{"formula": "MgCdZnO3", "sg": "P63mc", "xc": "r2SCAN+rVV10", "mean atomic volume [Å^3/atom]": 13.1}
{"formula": "scheelite SrWO4", "sg": "I41/a", "case": "+1.5% uniaxial strain along [110]", "xc": "r2SCAN meta-GGA", "static dielectric constant κ": 8.8, "lab value": "unstrained SrWO4 (I41/a): static permittivity 7.9 (ceramic, microwave frequency)"}
{"formula": "Fe4AlGa3Ge4", "sg": "I4mm", "xc": "HSE06 hybrid DFT", "calculated band gap [eV]": 0.00}
{"formula": "rhombohedral CdSnPAs", "sg": "R3m, #160", "xc": "DFT-LDA", "E_f [eV/atom]": -0.05}
{"formula": "MgCdSe2", "sg": "P-4m2", "case": "-3.6% biaxial strain in the (001) plane", "xc": "r2SCAN meta-GGA", "cell parameter a [angstrom]": 4.125, "cell length c [angstrom]": 6.306, "theoretical density [g cm⁻³]": 4.561, "mean nearest-neighbour (NN) spacing [angstrom]": 2.575, "minimum first-shell distance around Se [angstrom]": 2.553, "first-shell Se bond distance (max.) [angstrom]": 2.640}
{"formula": "wurtzite GaP", "sg": "P63mc, #186", "case": "biaxially strained by +1.5% in the (10-10) plane, cell otherwise fixed", "xc": "r2SCAN+D3(BJ)-ATM", "remark": "without LO-TO splitting", "maximum zone-center phonon frequency (no LO-TO splitting) [cm⁻¹]": 363, "lab value": "unstrained GaP (zinc blende, F-43m): highest zone-centre phonon 367 cm⁻¹ (Raman spectroscopy)"}
{"formula": "BaPdSiGe2", "sg": "I4mm", "xc": "PET-OMat-S (machine-learned potential)", "remark": "without LO-TO splitting", "maximum zone-center phonon frequency (no LO-TO splitting) [cm⁻¹]": 268}
{"formula": "monoclinic Ag2HSeI", "sg": "P21/m, #11", "case": "in the K2HSeI lattice", "xc": "TASK", "remark": "doubtful: a control may not isolate what it is meant to, or may not be quite as described", "calculated direct band gap [eV]": 2.390}
{"formula": "trigonal AlBP2", "sg": "P3m1, #156", "case": "uniaxial [1-100] strain of +1.5%", "xc": "r2SCAN meta-GGA", "remark": "without LO-TO splitting", "maximum zone-center phonon frequency (no LO-TO splitting) [cm⁻¹]": 700}
{"formula": "tetragonal Sr-Pd-Al compound SrPdAl3", "sg": "I4mm, #107", "xc": "r2SCAN meta-GGA", "E_f [eV/atom]": -0.56}
{"formula": "trigonal magnesium lanthanum sulfide Mg2LaS3", "sg": "P-3m1, #164", "xc": "r2SCAN meta-GGA", "theoretical density [g cm⁻³]": 3.875, "mean nearest-neighbour (NN) spacing [angstrom]": 2.676, "cell parameter a [angstrom]": 3.792, "cell length c [angstrom]": 9.762, "average of the 6 shortest interatomic distances from the Mg site [angstrom]": 2.632}
{"formula": "WO3", "sg": "P-421m", "case": "+0.75% biaxial strain in the (001) plane", "xc": "DFT (PBEsol)", "mean atomic volume [Å^3/atom]": 14.0, "lab value": "unstrained WO3 (P21/c): volume 13.24 Å³/atom (diffraction)"}
{"formula": "InBiTa2O8", "sg": "P-1", "xc": "r2SCAN+D3(BJ)-ATM", "average high-frequency dielectric constant": 5.250, "n_∞ (orientational average)": 2.291}
{"formula": "tetragonal titanium nickel boride Ti2NiB2", "sg": "P4/mbm, #127", "xc": "vdW-DF-cx", "density of states N(E) averaged over approximately E_F ± 0.2 eV [states/eV per atom]": 0.631}
{"formula": "hexagonal Hf-Pt-Ga compound HfPt2Ga", "sg": "P63/mmc, #194", "case": "(11-20) in-plane biaxial strain of -0.75%", "xc": "DFT (PBEsol)", "mean atomic volume [Å^3/atom]": 16.6}
{"formula": "rhombohedral La-Ag-Ga compound LaAgGa2", "sg": "R-3m, #166", "xc": "vdW-DF2", "mean atomic volume [Å^3/atom]": 25.1}
{"formula": "W2GeSi3", "sg": "P4mm", "xc": "DFT-LDA", "mean atomic volume [Å^3/atom]": 13.6}
{"formula": "tetragonal Ti-V-Pd compound Ti2VPd", "sg": "P42/mmc, #131", "xc": "HSE06 hybrid DFT", "density of states N(E) averaged over approximately E_F ± 0.2 eV [states/eV per atom]": 0.666}
{"formula": "orthorhombic molybdenum phosphide MoP2", "sg": "Cmc21, #36", "case": "uniaxial [100] strain of -0.5%", "xc": "HSE06 hybrid DFT", "remark": "without LO-TO splitting", "maximum zone-center phonon frequency (no LO-TO splitting) [cm⁻¹]": 559}
{"formula": "monoclinic Ge4Si3C", "sg": "Pm, #6", "case": "(100) in-plane biaxial strain of -2.4%", "xc": "DFT (PBEsol)", "density of states N(E) averaged over approximately E_F ± 0.2 eV [states/eV per atom]": 0.177, "E(ε) − E(0) [meV/atom]": 12.58, "⟨σ_∥⟩ (tension positive) [GPa]": -4.513}
{"formula": "tetragonal magnesium cadmium tin phosphide MgCdSn2P4", "sg": "I-4, #82", "xc": "optB88-vdW", "CdSnP2–MgSnP2 mixing energy (I-42d endmembers as reference) [meV/atom]": -0.700}
{"formula": "La2Hf2O7", "sg": "C2/m", "case": "on the lattice of La2Ti2O7", "xc": "HSE06 hybrid DFT", "calculated direct band gap [eV]": 5.410}
{"formula": "orthorhombic gold gallium aluminum oxide Au2GaAlO4", "sg": "Pmma, #51", "xc": "DD-r2SCANH+SOC", "calculated band gap [eV]": 1.52}
{"formula": "trigonal ordered MgSe0.5S0.5", "sg": "P3m1, #156", "case": "3/3 superlattice", "xc": "DD-PBE0", "calculated band gap [eV]": 4.29}